Computed values

CaCuZn (No. 74)
functional: DFT (PBEsol)
density of states within about 0.2 eV of the Fermi energy: 0.583 states/eV per atom
G_Hill: 29.60 GPa
isotropic Young's modulus in the Voigt–Reuss–Hill (VRH) scheme: 76.88 GPa
directionally averaged bare plasma frequency: 5.870 eV
directionally averaged resistivity–mean free path product: 9.866 10⁻¹⁶ Ω m²
ν_VRH: 0.299

MgSrZn4 (No. 191)
functional: r²SCAN+SOC
enthalpy of formation: -0.25 eV/atom

wurtzite BP, (0001)-plane biaxial strain: -1%
functional: TASK
computed band gap: 1.13 eV
measured: unstrained BP (F-43m): band gap 2.0 eV (300 K)

Ag2S4SiZn (No. 82)
functional: PET-MAD-S 1.6 (machine-learned potential)
enthalpy of formation: -0.64 eV/atom

AsIn6PSb4 (No. 5)
functional: DFT (r2SCAN)
average distance between As and its 4 nearest neighbours: 2.664 Å
average distance between Sb and its 4 nearest neighbours: 2.826 Å

Cl6Cu2NaSc (No. 148)
functional: DFT (PBEsol)
εs: 8.8

BiO4Rb2Sb (No. 5)
functional: DFT (PBEsol)
remark: without LO-TO splitting
top zone-centre optical mode: 585 cm-1

MoS2Se2V (No. 156), at p = 1 GPa
functional: HSE06+D3(BJ)
mean atomic volume: 17.3 Å³/atom

Ag3TaZn2 (No. 123)
functional: hybrid DFT (HSE06)
mean atomic volume: 16.5 Å³/atom

ZrSn2S4Se2 (P3m1), at 4 GPa
functional: r²SCAN+D3(BJ)
lowest zone-center optical phonon frequency (negative if imaginary): 33.26 cm-1

Co4HfPt (No. 216)
functional: SevenNet-l3i5 (machine-learned potential)
remark: without LO-TO splitting
top zone-centre optical mode: 365 cm-1

ordered TaSnS3.5Se0.5 (No. 156)
functional: DFT (r2SCAN)
density of states within about 0.4 eV of the Fermi energy: 0.303 states/eV per atom

BeCd3SeTe3 (Pmm2)
functional: MS-PBEl
mean atomic volume: 30.4 Å³/atom

O6SbScSr2 (No. 12)
functional: SevenNet-l3i5 (machine-learned potential)
G_Hill: 71.86 GPa
isotropic Young's modulus in the Voigt–Reuss–Hill (VRH) scheme: 183.9 GPa
ν_VRH: 0.280
longitudinal wave velocity of the polycrystalline aggregate: 6.591 km s⁻¹
shear sound speed (polycrystalline): 3.646 km s⁻¹
Debye temperature derived from elastic moduli: 508.5 K

zinc-blende CdSe (No. 216), (110) in-plane biaxial strain of +2.4%, no out-of-plane cell relaxation
functional: DFT (PBEsol)
strain energy Es: 11.12 meV per atom
direction-averaged in-plane stress σip (positive for tension): 2.535 GPa

NbWTe4 (P2/m)
functional: r²SCAN+rVV10
mean atomic volume: 26.6 Å³/atom

CNNbTi (No. 187)
functional: PET-OMat-S (machine-learned potential)
remark: without LO-TO splitting
top zone-centre optical mode: 608 cm-1

Cd5HfMgO8 (No. 71)
functional: DFT (PBEsol)
longitudinal wave velocity of the polycrystalline aggregate: 4.997 km s⁻¹
shear sound speed (polycrystalline): 2.485 km s⁻¹
Debye temperature derived from elastic moduli: 351.5 K

PdTa (No. 123)
functional: WC
mean atomic volume: 15.8 Å³/atom

ordered In0.2Al0.8N (No. 166), (0001)-plane biaxial strain: -1.6%
functional: DFT (PBEsol)
remark: without LO-TO splitting
top zone-centre optical mode: 812 cm-1

ordered Hf0.25Ti0.75S2 (No. 166)
functional: DFT (PBEsol)
incompressibility: 51 GPa

rock-salt ScSe (No. 225), (110)-plane biaxial strain: -0.75%
functional: DFT (r2SCAN)
remark: without LO-TO splitting
top zone-centre optical mode: 250 cm-1

Hf3N2S2Sc (No. 156)
functional: rev-vdW-DF2
enthalpy of formation: -1.91 eV/atom

AgCoTe4 (No. 10), at p = 1 GPa
functional: DFT (r2SCAN)
length of lattice vector a: 5.219 Å
cell length b: 3.953 Å
lattice parameter c: 7.332 Å
calculated density: 7.438 g/cm3
average nearest-neighbor distance: 2.594 Å

MnNb2Ta (No. 71)
functional: WC
density of states within about 0.2 eV of the Fermi energy: 0.627 states/eV per atom
average Fermi velocity: 5.025 10⁵ m/s

BiO2Y2 (No. 139), [100] axis strained uniaxially by +4.5%
functional: hybrid DFT (HSE06)
density of states within about 0.2 eV of the Fermi energy: 0.117 states/eV per atom
uniaxial stress (+ tensile, − compressive): 4.347 GPa

Ag2In2MgSr (No. 164)
functional: LDA (VWN)
computed band gap: 0.00 eV

I2Li5N (No. 71)
functional: PET-OMAD-S (machine-learned potential)
incompressibility: 25 GPa

chalcopyrite N2SnZn, at p = 2.5 GPa
functional: SevenNet-l3i5+D3(BJ) (machine-learned potential)
lowest zone-center optical phonon frequency (negative if imaginary): 134.3 cm-1

MoNiTi2 (No. 225)
functional: DFT (LDA)
enthalpy of formation: -0.31 eV/atom

ordered Sr0.5Ca0.5Br (No. 166), [1-100] axis strained uniaxially by -1.5%
functional: DFT (r2SCAN)
density of states within about 0.2 eV of the Fermi energy: 0.565 states/eV per atom
average Fermi velocity: 3.153 10⁵ m/s
strain energy Es: 0.398 meV per atom
uniaxial stress (+ tensile, − compressive): -0.242 GPa

AsBa4Bi3Cd2 (No. 8)
functional: hybrid DFT (HSE06)
mean atomic volume: 38.3 Å³/atom